When SnSiO4 [No. 20] is calculated with LDA, the volume is 14.3 Å³ per atom.
When In3AlO6 [R3] is calculated with PBE, the formation energy is -1.88 eV per atom.
When tetragonal SnP is calculated with PBEsol, the volume is 21.6 Å³ per atom.
We ran PBE on β-Ge3N4 (uniaxially strained by +1.6% along [0001]) and found that its electron effective mass is 0.23 electron masses.
When Co2HfV2 [I4/mmm] is calculated with PBE (remark: doubtful: it includes the strain energy of another functional's geometry), the formation energy is 0.08 eV per atom.
We ran PET-OMat-S (machine-learned potential) on the indium gallium aluminum arsenide InGa2AlAs4 [No. 8] and found that its volume is 25.1 Å³ per atom.
We ran vdW-DF-cx on intermetallic Mg7Sn [No. 187] and found that its density of states within about 0.2 eV of the Fermi level is 0.454 states/eV per atom.
We ran r2SCAN on a sheet of TiTaS2Te2 and found that its density of states within about 0.2 eV of the Fermi level is 0.547 states/eV per atom.
We ran rev-vdW-DF2 on scheelite SrWO4 [I41/a] (at 2.5 GPa) (remark: doubtful) and found that its electron effective mass is 2.89 electron masses.
When Pt3PdGe2Si2 [No. 6] (uniaxially strained by -0.8% along [100]) is calculated with PET-OMAD-S (machine-learned potential), the energy relative to the unstrained cell is 0.362 meV/atom and the uniaxial stress, positive in tension is -0.944 GPa.
When HfZrGe4Si2O16 [No. 12] (-0.75% biaxial strain parallel to (001)) is calculated with PET-MAD-S 1.6 (machine-learned potential), the energy relative to the unstrained cell is 1.341 meV/atom and the mean in-plane stress, positive in tension is -2.908 GPa.
In experiments on unstrained CoAl (Pm-3m), the Debye temperature is 630 K (calorimetric, adiabatic low-temperature calorimetry). When intermetallic CoAl [No. 221] (keeping the RhAl lattice) is calculated with MACE-MPA-0 (machine-learned potential), the longitudinal speed of sound in a polycrystal is 5.553 km/s, the transverse speed of sound in a polycrystal is 3.540 km/s and the elastic Debye temperature is 486.4 K.